Computed values

HISS run on VAu2 (I4/mmm) (remark: not the ground state; doubtful) finished: volume = 18 Å³ per atom [experimental value: VAu2 (Cmcm): volume 15.93 Å³/atom (diffraction)]